First-principles data

| Compound | Symmetry | System | Theory | Remark | Result | measured |
|---|---|---|---|---|---|---|
| CdS | R3m | - | HSEsol | - | computed minimum direct band gap 1.993 eV | CdS (wurtzite, P63mc): band gap = 2.42 eV (at Γ) |
| NaIO3 | Pnma | - | r2SCAN+rVV10 | - | average volume per atom 14.3 A^3/atom | volume = 14.94 Å³/atom (diffraction) |
| WTiSi$_{2}$C$_{4}$(11$\bar{2}$0) | P3m1 | 6.3 Å film | HSE12s | doubtful: it includes the strain energy of another functional's geometry | surface energy per unit area 2.22 J/m^2 | - |
| Li$_{4}$CuBr$_{5}$ | R3m | Se incorporated on the Br sublattice (Se$_\text{Br}$) (site 3 of 5), 1 in 15 | DFT-PBEsol | - | substitution energy 0.96 eV | - |
| Ra$_{2}$Si | Fm$\bar{3}$m | - | PET-MAD-S 1.6 (machine-learned potential) | - | average volume per atom 44.5 A^3/atom | - |
| VRu | - | (110) film, about 8 Å thick | DFT-HSE06 | - | vacuum work function 4.73 eV | - |
| Ga$_{2}$Se$_{5}$ | C2/m | - | PET-OMAD-S+D3(BJ) (machine-learned potential) | - | Voigt–Reuss–Hill shear modulus 20.89 GPa; Young's modulus (Voigt–Reuss–Hill average) 51.76 GPa; Poisson's ratio from the Hill-averaged bulk and shear moduli 0.239 | - |
| Ba$_{2}$SbSnP(0 1 0) | P2$_{1}$/m | 6.9 Å film | HSEsol | - | computed minimum direct band gap 1.246 eV | - |
| Zr6GeBi2 | P-62m | (10-10) surface, 19.8 Å film | DFT (LDA) | doubtful: it includes the strain energy of another functional's geometry | surface energy per unit area 1.47 J/m^2 | - |
| MgCdHgTe$_{3}$ | Cm | - | SCAN+rVV10 | doubtful: it includes the strain energy of another functional's geometry | ΔE$_{f}$ -0.50 eV per atom | - |
| Mg$_{2}$PtPd$_{3}$(0 1 0) | Cmmm | 6.1 Å film | optPBE-vdW | doubtful: it includes the strain energy of another functional's geometry | surface energy per unit area 1.43 J/m^2 | - |
| TiMoSe3Te | P3m1 | - | r2SCAN+rVV10 | - | DOS within ~0.4 eV of E$_{F}$ 0.353 states/eV per atom | - |
| MgLa$_{2}$Ga$_{2}$ | - | (100) film, about 8 Å thick (on the ordered crystal's own axes), with Sn for the outermost Ga | DFT-HSE06 | - | vacuum work function 3.05 eV | - |
| SnGe$_{3}$Se$_{3}$Te | R3m | - | SevenNet-l3i5 (machine-learned potential) | - | ΔE$_{f}$ -0.24 eV per atom | - |
| RaAg$_{2}$SnS$_{4}$ | I222 | - | SCAN+rVV10 | - | reciprocal of the direction-averaged inverse hole effective mass 0.505 m₀ | - |
| InGa5Al2N8 | P3m1 | neutral Cu interstitial, 48-atom cell | DD-r2SCANH | doubtful | computed largest spacing between adjacent energy levels near the Fermi level 1.096 eV; total spin moment m$_{s}$ of the cell 0.500 μB; maximum local spin moment 0.063 μB | - |